Simulation summary

Ba₂ZrSnO₆ (Fm3̄m, #225), point defect N(O), 1 in 24 by HSE06 hybrid DFT -> calculated largest gap near E_F 3.768 eV, calculated energy separation between the highest filled and lowest empty states 0.000 eV, total magnetization of the cell 1 Bohr magnetons, largest local spin magnetic moment μ_spin 0.680 Bohr magnetons [expt.: undoped BaZr0.5Sn0.5O3 (alloy, Pm-3m): band gap 4.2 eV (UV-vis diffuse reflectance at room temperature)]
ordered Sn₀.₅Si₀.₅ (Pmma, #51) by DFT-LDA -> electronic density of states near the Fermi level (within about 0.2 eV) 0.093 states/eV per atom
Al₈Te₄Se₃S, atomically thin sheet by GLLB-SC -> m_e* 0.52 m_0
CuPt-ordered Ga₀.₅Al₀.₅As (R3m, #160), (112̄0) surface plane, 6.1 Å film by PET-OMAD-S (machine-learned potential) -> surface formation energy 0.7 J m-2